DFT results

Ca23Hf4TaO32 (Cmmm) | r²SCAN | average volume per atom: 14.3 A^3/atom
VW4Mo4 (Fmmm) | r²SCAN | average volume per atom: 15.5 A^3/atom
hafnium tantalum boride (HfTaB<sub>3</sub>) (Cmcm) | r2SCAN+rVV10 | average volume per atom: 10.4 A^3/atom
DyCrO4 (I41/amd) | r2SCAN+U | average volume per atom: 13.1 A^3/atom [experimental value: volume 13.34 Å³/atom (diffraction)]
Sr2GeS4 (P21/m) | r²SCAN | average volume per atom: 25.4 A^3/atom
Zr-Ru compound Zr<sub>3</sub>Ru (P4/mmm) | r²SCAN | average volume per atom: 20.1 A^3/atom
Mn-Ni compound Mn<sub>5</sub>Ni (Amm2) | r²SCAN | average volume per atom: 13.4 A^3/atom
alpha-NbO<sub>2</sub> | r²SCAN | average volume per atom: 11.8 A^3/atom [experimental value: volume 11.72 Å³/atom (diffraction)]
palladium tin arsenide (Pd<sub>8</sub>Sn<sub>2</sub>As) (P4/mmm) | r²SCAN | average volume per atom: 16.1 A^3/atom
chalcopyrite InAgTe<sub>2</sub> | HSEsol | average volume per atom: 32.8 A^3/atom [experimental value: volume 33.02 Å³/atom (diffraction)]
niobium vanadium oxide (NbV<sub>2</sub>O<sub>6</sub>) (P1) | r2SCAN+U | average volume per atom: 11.4 A^3/atom
silver zinc gallium telluride (AgZnGaTe<sub>3</sub>) (C222<sub>1</sub>) | HSE06 | average volume per atom: 30.2 A^3/atom
V8C6Br (Immm), no spin | r²SCAN | average volume per atom: 10.6 A^3/atom
hawleyite (CdS) | r²SCAN | average volume per atom: 25.4 A^3/atom [experimental value: volume 24.81 Å³/atom (diffraction)]
calcium magnesium platinum oxide (Ca<sub>7</sub>Mg<sub>4</sub>PtO<sub>12</sub>) (P3m1) | PBE0 | average volume per atom: 12.1 A^3/atom
manganese zirconium sulfide (Mn<sub>2</sub>ZrS<sub>6</sub>) (P-3m1) | r2SCAN+rVV10 | average volume per atom: 19.7 A^3/atom
Ti3O5 (C2/m) | PBEsol | average volume per atom: 10.6 A^3/atom [experimental value: volume 10.93 Å³/atom (diffraction)]
La<sub>3</sub>SbI<sub>3</sub> (I4<sub>1</sub>32) | r²SCAN | average volume per atom: 38.9 A^3/atom [experimental value: volume 37.27 Å³/atom (diffraction)]
cesium copper gold selenide (Cs<sub>16</sub>Cu<sub>15</sub>AuSe<sub>16</sub>) (C2/m) | HSEsol | average volume per atom: 32.6 A^3/atom
orthoferrite FeTbO<sub>3</sub> | r2SCAN+U | average volume per atom: 11.3 A^3/atom [experimental value: volume 11.39 Å³/atom (diffraction)]
La-Rh-In compound LaRhIn<sub>5</sub> (P4/mmm) | r²SCAN | average volume per atom: 24.2 A^3/atom
tetragonal V<sub>5</sub>Si<sub>3</sub> | PBEsol | average volume per atom: 12.7 A^3/atom [experimental value: volume 13.21 Å³/atom (diffraction)]
Y<sub>2</sub>GeTe<sub>4</sub> (Fd-3m) | r2SCAN+rVV10 | average volume per atom: 35.5 A^3/atom
stannite-type SnCdCu<sub>2</sub>Te<sub>4</sub> | r²SCAN | average volume per atom: 30.2 A^3/atom
Ba-Y-Mg compound BaYMg<sub>17</sub> (R3m) | LDA | average volume per atom: 23.8 A^3/atom
Y<sub>15</sub>MoO<sub>32</sub> (Cm) | r²SCAN | average volume per atom: 12.8 A^3/atom
Nb-Fe-Be compound NbFeBe (Imma) | PBEsol | average volume per atom: 11.8 A^3/atom
Gd2MgO4 (Pnma) | r²SCAN | average volume per atom: 13.3 A^3/atom
Sn<sub>2</sub>InNi<sub>2</sub>Co<sub>2</sub>Sc (P-4m2) | r²SCAN | average volume per atom: 15.3 A^3/atom
Er3Rh7P4 (C2/m) | r²SCAN | average volume per atom: 15.4 A^3/atom
CaLaCr2O6 (Pmn21) | r²SCAN | average volume per atom: 11.1 A^3/atom
scandium aluminum carbide (ScAl<sub>3</sub>C<sub>3</sub>) (P6<sub>3</sub>/mmc) | r²SCAN | average volume per atom: 11.6 A^3/atom [experimental value: volume 11.68 Å³/atom (diffraction)]